Simulation summary

Within r2SCAN, Sr3LaCu2Al2O10 in P2_1, monoclinic (wavelength: 555, thickness: 200) is found to have a yellowness b* of -1, a chroma C* of 3, a share of sunlight that a flat surface absorbs of 81 %, a transmittance of daylight through a film 200 nm thick of 11 %, a width of the hyperbolic range of photon energy of 0.30 eV and a contrast of the reflectance between polarisations at 555 nm of 2 points.
Sc3S4 in C2/m, monoclinic (start: PBEsol) was studied in G₀W₀@PBEsol, where its lifetime of electrons at 2 eV by G0W0 from PBEsol equals 2.1 fs, its inelastic mean free path of electrons at 2 eV by G0W0 from PBEsol equals 0.4 nm, its lifetime of holes at 2 eV by G0W0 from PBEsol equals 20.4 fs, its inelastic mean free path of holes at 2 eV by G0W0 from PBEsol equals 5.5 nm and its inelastic mean free path of electrons at 5 eV by G0W0 from PBEsol equals 0.8 nm.
AlIrTeO6 in P4_2nm, tetragonal was studied in HSE06, where its net magnetic moment equals 0.00 μB per atom.
Zr4TeO11 in P-1 was studied in HSE06, where its net magnetic moment equals 0.00 μB per atom.
YVO4 (yttrium vanadate) in I4_1/amd, tetragonal (temperature: 300) was studied in HSE06, where its lattice thermal conductivity in its best direction at 300 K by the Boltzmann equation in HSE06 equals 11.39 W/(m K), its mean lattice thermal conductivity with one isotope of each element at 300 K by the Boltzmann equation in HSE06 equals 8.91 W/(m K), its share of the heat-carrying phonons' scattering that is by four-phonon collisions at 300 K by the Boltzmann equation in HSE06 equals 7.4 %, its free path beyond which half of the heat is carried at 300 K by the Boltzmann equation in HSE06 equals 22.1 nm, its lattice thermal conductivity along a at 300 K by the Boltzmann equation in HSE06 equals 7.65 W/(m K) and its lattice thermal conductivity along b at 300 K by the Boltzmann equation in HSE06 equals 7.65 W/(m K). In the lab, YVO4 (I41/amd) shows a thermal conductivity of 8.9 W/(m K) (in the basal plane, 295 K, quasi-one-dimensional flash method).
NaBa4Be2Zr2B6O18Cl3 in P4_2nm, tetragonal was studied in r2SCAN, where its volume equals 14.8 Å³ per atom.
The (01-18) facet of YAgGeTe3 in R3m, rhombohedral was studied in r2SCAN, where its surface energy equals 0.28 J/m².
MgHgSn2P4 in I-4, tetragonal was studied in Boltzmann equation in r2SCAN+rVV10, where its share of the lattice thermal conductivity that is tunnelling between modes at 300 K by the Boltzmann equation in r2SCAN equals 1.34 %, its ratio of the best direction's lattice thermal conductivity to the worst's at 300 K by the Boltzmann equation in r2SCAN equals 1.25, its lattice thermal conductivity in its worst direction at 300 K by the Boltzmann equation in r2SCAN equals 3.84 W/(m K), its mean width of the phonons, as a share of their frequency, at 300 K by the Boltzmann equation in r2SCAN equals 0.91 % and its mean lattice thermal conductivity at 300 K by the Boltzmann equation in r2SCAN equals 4.48 W/(m K).
Within optB86b-vdW, TaSe3 (tantalum triselenide) in P2_1/m, monoclinic is found to have a formation energy of -0.65 eV per atom.
Within r2SCAN, GeWO4 in C2/m, monoclinic is found to have a net magnetic moment of 0.00 μB per atom.
Within HSE06, Al2O3 in Pnma is found to have a calculated least direct gap of 6.88 eV, a density of 3.63 g/cm³ and an energy above competing phases of 23 meV/atom. Experiment gives Al2O3 (phase not stated) a density of 3.99 g/cm³ (298 K, hexagonal). Experiment gives Al2O3 (α (sapphire), R-3c) a band gap of 8.8 eV.
CoNi3H6 in P1, triclinic was studied in r2SCAN, where its shear modulus equals 32 GPa and its Young's modulus equals 87 GPa.